DFT results

Task: estimate the PET-OMat-S (machine-learned potential) result for Ta2V3Fe in R-3m, No. 166.
Answer: volume 15 Å³/atom

Q: What does optB88-vdW give for CuAg in P-6m2, No. 187?
A: The volume is 15 Å³/atom.

Task: estimate the PBEsol result for ordered Mg0.5Cd0.5Te in P-4m2, No. 115 (+1.2% equibiaxial strain in (001)).
Answer: volume 34 Å³/atom

Task: estimate the r²SCAN result for Co2AlRu3Cu2 in I4mm, No. 107.
Answer: volume 13 Å³/atom

Task: estimate the optB88-vdW result for Cd3Sn2S3Se2 in R3m, No. 160 (2 GPa).
Answer: volume 23 Å³/atom

Task: estimate the LDA result for TaCoRh in C2/m, No. 12.
Answer: volume 13 Å³/atom

Task: estimate the PBEsol result for ordered CrTe1.5Se0.5 in P21, No. 4.
Answer: volume 22 Å³/atom

Q: What does PBEsol give for LiAuC2 in P-6m2, No. 187?
A: The volume is 16 Å³/atom.

Q: What does LDA+U give for EuSc2O4I in P4/mmm, No. 123?
A: The volume is 16 Å³/atom.

Task: estimate the r2SCAN-L result for Pd2AuSbSn in P3m1, No. 156.
Answer: volume 20 Å³/atom

Task: estimate the EAM (force field) result for ordered TaW0.5Mo0.5 in P4/mmm, No. 123.
Answer: volume 17 Å³/atom

Q: What does PBEsol give for ilmenite-type magnesium metagermanate (-3% uniaxial deformation along [0001])?
A: The volume is 10 Å³/atom.
Measurements on unstrained MgGeO3 (R-3) find a volume of 9.67 Å³/atom (diffraction).